{"compound": "ordered ZnS0.25Se0.75", "space_group": "No. 156", "system": "-1% (0001) biaxial strain", "method": "PET-OMAD-S (machine-learned potential)", "mean atomic volume [Å^3/atom]": 21.3}
{"compound": "ordered TiGe0.5Si1.5", "space_group": "No. 123", "method": "SCAN", "mean atomic volume [Å^3/atom]": 14.6}
{"compound": "cubic CdSe", "space_group": "No. 216", "method": "r²SCAN", "mean atomic volume [Å^3/atom]": 28.8, "lab value": "CdSe (P63mc): volume 28.05 Å³/atom (diffraction)"}
{"compound": "IrNiCu", "space_group": "No. 107", "method": "SevenNet-0 (machine-learned potential)", "mean atomic volume [Å^3/atom]": 12.4}
{"compound": "CuPt-type In0.5Ga0.5P", "system": "+1% (10-10) biaxial strain", "method": "r²SCAN", "mean atomic volume [Å^3/atom]": 23.3}
{"compound": "BaCaW2O8", "space_group": "I-4", "method": "AM05", "mean atomic volume [Å^3/atom]": 15.0}
{"compound": "Ti3AuZn2", "space_group": "No. 99", "method": "LDA", "mean atomic volume [Å^3/atom]": 15.1}
{"compound": "Sr2CdSn3", "space_group": "No. 8", "method": "rev-vdW-DF2", "mean atomic volume [Å^3/atom]": 31.3}
{"compound": "HfTi2V6Mn3", "space_group": "No. 71", "system": "-1.2% (001) biaxial strain", "method": "r²SCAN", "mean atomic volume [Å^3/atom]": 13.4}
{"compound": "PtAgCu2", "space_group": "No. 65", "method": "PET-OMat-S (machine-learned potential)", "mean atomic volume [Å^3/atom]": 14.1}
{"compound": "Pb2Mg2S3Se", "space_group": "No. 25", "method": "AM05", "mean atomic volume [Å^3/atom]": 29.4}
{"compound": "CoC2N2S2", "space_group": "No. 12", "system": "at 2 GPa", "method": "rVV10", "remark": "doubtful", "mean atomic volume [Å^3/atom]": 14.4, "lab value": "CoC2N2S2 (C2/m) at ambient pressure: volume 16.72 Å³/atom (300 K, diffraction)"}